Simulation summary

We ran SevenNet-l3i5 (machine-learned potential) on CdZnO2 (Pmc2_1, #26) and found that its volume is 14.6 Å³/atom.

We ran DFT (PBE) on TaSi2C3 (P3m1) and found that its volume is 11.8 Å³/atom.

When berlinite-type gallium(III) phosphate (+2% equibiaxial strain in (0001)) is calculated with CHGNet 0.3.0 (machine-learned potential), the volume is 14.3 Å³/atom. Experimentally, unstrained GaPO4 (P3121) has a volume of 12.74 Å³/atom (293 K, diffraction).

We ran DFT (PBEsol) on CaZn2 (Imma) and found that its volume is 20.2 Å³/atom.

When PtInAl (F-43m, #216) (+2.4% equibiaxial strain in (001)) is calculated with DFT (r2SCAN), the volume is 20.0 Å³/atom.

When Sc3GaN4 (Fmmm) is calculated with PET-OMat-S (machine-learned potential), the volume is 11.2 Å³/atom.

When Cs2LiLuCl6 (Fm-3m) is calculated with WC, the volume is 27.5 Å³/atom.

We ran PBE+D3(BJ) on AuBiH4 (Cmmm, #65) (at a pressure of 4.5 GPa) and found that its volume is 11.5 Å³/atom.

When AlIn2GaO6 (P-6m2) is calculated with MACE-MPA-0 (machine-learned potential), the volume is 11.6 Å³/atom.

When HgZnS2 (P6_3mc, #186) (ε_[11-20] = +0.8%, uniaxial) is calculated with Stillinger-Weber (force field), the volume is 22.4 Å³/atom.

We ran DFT (LDA) on NiAs-type NiBi (P63/mmc) and found that its volume is 18.4 Å³/atom.

When Fe2Ni3 (R-3m) (+1.5% biaxial strain in the (0001) plane) is calculated with MACE-MPA-0 (machine-learned potential), the volume is 11.7 Å³/atom.

We ran DFT (PBEsol) on TaNb2N3 (P-6m2, #187) and found that its volume is 10.6 Å³/atom.

When Hf3NbAlSi3 (Pm, #6) is calculated with DFT (LDA), the volume is 16.3 Å³/atom.

When SrCaTa2O6 (Imm2, #44) (-2.4% equibiaxial strain in (001)) is calculated with DFT (r2SCAN), the volume is 12.4 Å³/atom.

When ZrSnS4 (P3m1, #156) is calculated with PET-OMat-S+D3(BJ) (machine-learned potential), the volume is 22.4 Å³/atom.

We ran PET-MAD-S 1.6 (machine-learned potential) on Al2AsPO8 (I-4, #82) (-1.2% equibiaxial strain in (001)) and found that its volume is 15.6 Å³/atom.

We ran DFT (r2SCAN) on potassium bismuth disulfide (Imma, #74) and found that its volume is 26.4 Å³/atom. Experiment gives KBiS2 (R-3m) a volume of 27.18 Å³/atom (293 K, diffraction).

We ran AM05 on Co2GaAl (P4/mmm, #123) and found that its volume is 11.4 Å³/atom.

We ran DFT (PBE) on CdHgZn3Te5 (Cc, #9) and found that its volume is 32.4 Å³/atom.

We ran MS2 on lutetium(III) nitride (Fm-3m, #225) and found that its volume is 13.1 Å³/atom. Experiment gives it a volume of 13.53 Å³/atom (diffraction).

We ran DFT (PBE) on red copper oxide (Pn-3m, #224) and found that its volume is 13.3 Å³/atom. In the lab, Cu2O (Pn-3m) shows a volume of 12.97 Å³/atom (diffraction).

We ran DFT (LDA) on YSc2GaN4 (P1) and found that its volume is 11.5 Å³/atom.

We ran SevenNet-0+D3(BJ) (machine-learned potential) on cubic sodium metatantalate (ε_[001] = -1.5%, uniaxial) and found that its volume is 12.3 Å³/atom. Experiment gives unstrained NaTaO3 (Pm-3m) a volume of 12.15 Å³/atom (diffraction).

When Ge2Sb2S5 (Cm, #8) (+2% equibiaxial strain in (001)) is calculated with MACE-MPA-0 (machine-learned potential), the volume is 25.7 Å³/atom.

When Ti5Al2C3 MAX phase (-2% equibiaxial strain in (0001)) is calculated with MACE-MPA-0 (machine-learned potential), the volume is 12.8 Å³/atom.

We ran DFT (PBEsol) on Na3AsSe4 (P-42_1c, #114) (+2.25% equibiaxial strain in (001)) (remark: doubtful: the cell may not be fully relaxed) and found that its volume is 24.9 Å³/atom.

We ran DFT (PBEsol) on In4Se3S (Pm-3m, #221) (ε_[111] = +3%, uniaxial) and found that its volume is 24.0 Å³/atom.

We ran MACE-MPA-0 (machine-learned potential) on 9R elemental lithium (R-3m, #166) and found that its volume is 20.0 Å³/atom. When it is measured, the volume is 21.06 Å³/atom (20 K, diffraction).

When ScAl2N3 (P3m1) (+2% biaxial strain in the (0001) plane) is calculated with DFT (PBEsol), the volume is 12.1 Å³/atom.

When Mg6N2PSb (P4/mmm) (-1.2% uniaxial strain along [110]) is calculated with DFT (PBEsol), the volume is 15.2 Å³/atom.

When PbHgS2 (P3m1) is calculated with rSCAN, the volume is 30.5 Å³/atom.